Simulation summary

| crystal | symmetry | system | theory | remark | result | measured |
|---|---|---|---|---|---|---|
| Zn2SnSiO6 | P21/c, No. 14 | - | HSE06@PBE | - | calculated direct gap Eg,dir 4.109 eV | - |
| yttrium tantalum oxide (YTaO4) | P-4m2, No. 115 | at 12 GPa | r2SCAN0 | - | calculated energy gap 4.83 eV | YTaO4 (P2/c): optical gap 5.1 eV (at an unstated temperature, from absorption and luminescence, on a powder) |
| double perovskite Sr2AlTaO6 | - | - | PBEsol | - | effective mass of electrons 0.76 mₑ | - |
| BaHg2As2 | I4/mmm | - | LDA | - | near-Fermi-level density of states (DOS, window half-width ≈ 0.2 eV) 0.368 states/eV per atom | - |
| rock salt HfN | - | - | PBE | - | V/N 11.7 Å³/atom | volume 11.53 Å³/atom (diffraction) |
| gallium aluminum phosphide (GaAl2P3) | Imm2, No. 44 | - | PBE0@PBE | - | calculated energy gap 2.89 eV | - |
| rutile VO2 | - | - | PBEsol | - | near-Fermi-level density of states (DOS, window half-width ≈ 0.2 eV) 0.504 states/eV per atom; spin polarization near EF 82.94 %; largest single-site spin moment (m_max) 1.015 Bohr magnetons | - |
| ordered Zr0.5Ti0.5Mn2 | P-3m1, No. 164 | - | PBE | - | a-axis lattice constant 4.825 angstrom; lattice parameter c 8.040 angstrom | - |
| beta-NiAl | - | - | PBE | - | near-Fermi-level density of states (DOS, window half-width ≈ 0.2 eV) 0.420 states/eV per atom; average Fermi velocity 7.197 10⁵ m/s; arithmetic mean of the Voigt and Reuss shear moduli 71.92 GPa; E_VRH 187.5 GPa; elastic modulus C11 206.5 GPa; elastic modulus C12 137.8 GPa | shear modulus 76 GPa, Young's modulus 184 GPa (293 K), C11 199 GPa, C12 143.2 GPa (B2) |
| barium hafnium tin oxide (Ba3Hf2SnO9) | P4/mmm, No. 123 | - | MACE-MPA-0+D3(BJ) (machine-learned potential) | - | formation energy per atom -3.24 eV per atom | - |
| KNbO3 | P4mm | - | PBEsol | - | ρ 4.670 g/cm3; average distance from each atom to its closest neighbor 2.097 angstrom; a-axis lattice constant 3.970 angstrom; lattice parameter c 4.061 angstrom; minimum nearest-neighbour distance for Nb 1.864 angstrom | a = 3.996, c = 4.063 Å (diffraction); KNbO3 (distorted perovskite, Amm2): density 4.62 g/cm³ |
| lanthanum manganese silicide (LaMn3Si2) | P6/mmm, No. 191 | - | SevenNet-l3i5 (machine-learned potential) | - | elastic modulus C44 64.20 GPa; ν (Hill average) 0.324; speed of sound (longitudinal, polycrystalline) 5.017 km s⁻¹; transverse elastic wave velocity in the polycrystal 2.559 km s⁻¹; Debye temperature ΘD from the average sound velocity 337.2 K | - |
| GaAlNP | Pmm2, No. 25 | biaxially strained by +1% in the (001) plane | PBEsol | - | V/N 15.2 Å³/atom | - |
| ordered Si0.5Ge0.25Sn0.25 | Pmma, No. 51 | +1.6% [100] uniaxial strain | GFN1-xTB (tight binding) | - | V/N 25.0 Å³/atom | - |
| scandium indium aluminum nitride (ScInAl2N4) | P3m1, No. 156 | biaxially strained by -1.5% in the (11-20) plane | PBE | - | lattice strain perpendicular to the (11-20) planes 1.324 % | - |
| Rh5B4 | P63/mmc | - | LAK | doubtful | near-Fermi-level density of states (DOS, window half-width ≈ 0.4 eV) 0.311 states/eV per atom | - |